Compound; Space group; Case; Functional; Volume [Å³/atom]; observed
Zr2AuGa; I4/mmm; -; PET-OMat-S (machine-learned potential); 19; -
CdTe2Zn; Pmm2, no. 25; -; bond-order (force field); 31; -
Pd5Se2Sn; I4/mmm, no. 139; -; rVV10; 19; -
TaGe2 (tantalum digermanide); P6222, no. 180; -; vdW-DF3-opt2; 16; volume = 15.79 Å³/atom (diffraction)
Ga2In2NSb3; Pmm2, no. 25; -; GGA-PBEsol; 26; -
hexagonal magnesium boron nitride; -; [1-100] axis strained uniaxially by +3%; PET-OMat-S (machine-learned potential); 13; unstrained Mg3BN3 (P63/mmc): volume = 12.46 Å³/atom (diffraction)
Mo3NiRh2; P-6m2, no. 187; -; GGA-PBEsol; 14; -
Al5In; P4/mmm, no. 123; -; HSE; 18; -
Al2InN3; P-3m1, no. 164; [1-100] axis strained uniaxially by +3%; rMS-RPBEl; 10; -
CaMgSb; I4/mmm, no. 139; -; HSE; 27; -
BaBiCdH; P3m1, no. 156; -; HSE; 27; -
α-vanadium(V) oxide; Pmmn, no. 59; (100) biaxial strain, ε = +1.5%; PET-OMAD-S (machine-learned potential); 13; unstrained V2O5 (Pmmn): volume = 12.65 Å³/atom (diffraction)
Al5As2PSb2; R3m, no. 160; -; PET-MAD-S 1.6 (machine-learned potential); 25; -
HfTiS4; P-3m1; -; PET-MAD-S 1.6+D3(BJ) (machine-learned potential); 21; -
Cu2Ge2YZr; P-6m2, no. 187; -; GGA-PBEsol; 17; -
Ru3Pt2Ni; P4/mmm; +0.75% biaxial strain in the (100) plane; GGA-PBEsol; 14; -